Computed values

BaCr4Mn3O12 (space group Im-3) by PBE+U => formation energy -2.27 eV atom⁻¹
Hg2Se3Zn (space group C2) by PBE+D3(BJ) => formation energy -0.28 eV atom⁻¹
MoSe2 (molybdenum diselenide), 2D sheet by WC => formation energy -0.59 eV atom⁻¹
ordered In0.5Al0.25Ga0.25S0.25Se0.75 (space group P3m1) by PET-OMat-S (machine-learned potential) (remark: doubtful: it includes the strain energy of another functional's geometry) => formation energy -0.54 eV atom⁻¹
BaO9Sr2Ti3 (space group P4/mmm) by DFT (PBE) => formation energy -3.13 eV atom⁻¹
CdMg2O6Zn3 (space group Cm) by r2SCAN+D3(BJ) (remark: doubtful: it includes the strain energy of another functional's geometry) => formation energy -1.97 eV atom⁻¹
O6Pb2SnTi (space group P4/mmm) by SevenNet-l3i5 (machine-learned potential) => formation energy -1.82 eV atom⁻¹
Sn3Ge3N8 (space group C2) by PET-OMAD-S (machine-learned potential) => formation energy 0.05 eV atom⁻¹
WTaC2 (space group R-3m) by DFT-LDA => formation energy -0.24 eV atom⁻¹
ordered PtS1.5Se0.5 (space group P3m1) by MACE-MPA-0 (machine-learned potential) (remark: doubtful: it includes the strain energy of another functional's geometry) => formation energy -0.32 eV atom⁻¹
Mn2P (dimanganese phosphide) (space group P-62m) by AM05 (remark: doubtful: it includes the strain energy of another functional's geometry) => formation energy -0.61 eV atom⁻¹
ordered MnGa0.5Al0.5Pb (space group P4mm) by r2SCAN meta-GGA => formation energy 0.02 eV atom⁻¹
ordered ZnS0.5Se0.5 (space group R-3m) by DFT (PBEsol) => formation energy -0.46 eV atom⁻¹
Br3OSb (space group C2/m) by r2SCAN+D3(BJ) => formation energy -0.84 eV atom⁻¹
Mn4O5Pd (space group P2/m) by PBE+U => formation energy -1.55 eV atom⁻¹
CdZnS2 (space group R3m) by DFT (PBE) (remark: doubtful: it includes the strain energy of another functional's geometry) => formation energy -0.66 eV atom⁻¹
BaCd2P2 (space group P-3m1) by DFT (PBE) => formation energy -0.63 eV atom⁻¹
C3HfSi2 (space group I-4m2) by r2SCAN meta-GGA => formation energy -0.18 eV atom⁻¹
KZn2 (space group Fd-3m) by PBE+D3(BJ) => formation energy 0.16 eV atom⁻¹
CoIn3Pt2Sm3 (space group P-6) by DFT (PBE) => formation energy -0.72 eV atom⁻¹
GeSiZr (space group F222) by r2SCAN meta-GGA => formation energy -0.52 eV atom⁻¹
Ba2BiTaO6 (space group Pmm2) by DFT (PBE) (remark: doubtful: it includes the strain energy of another functional's geometry) => formation energy -2.46 eV atom⁻¹
O3RbW (space group Pm-3m) by r2SCAN+D3(BJ) => formation energy -2.27 eV atom⁻¹
InMnO4Sr (space group I4mm) by DFT (PBEsol) (remark: not the ground state) => formation energy -1.92 eV atom⁻¹
Ag3Bi2Co3In2 (space group Pmm2) by DFT (PBEsol) => formation energy 0.25 eV atom⁻¹
Se5Te3Ti3W (space group P3m1) by rVV10 => formation energy -0.64 eV atom⁻¹
PbHfH6 (space group R-3m) by DFT (PBEsol) (remark: doubtful: it includes the strain energy of another functional's geometry) => formation energy 0.00 eV atom⁻¹
C6Si5Sn (space group P3m1) by DFT-LDA (remark: doubtful: it includes the strain energy of another functional's geometry) => formation energy -0.01 eV atom⁻¹
C4Hf3Nb3 (space group P3m1) by DFT (PBEsol) => formation energy -0.61 eV atom⁻¹
FeAs2 (space group Pnnm) by r2SCAN meta-GGA (remark: doubtful: it includes the strain energy of another functional's geometry) => formation energy -0.15 eV atom⁻¹ [measured: formation enthalpy = -86 kJ/mol (powder, high-temperature calorimetry by Stolyarova)]
FGa2Sb (space group P-6m2) by rev-vdW-DF2 => formation energy -0.64 eV atom⁻¹
O6PbSrTi2 (space group I-42m) by vdW-DF2 (remark: doubtful: it includes the strain energy of another functional's geometry) => formation energy -3.05 eV atom⁻¹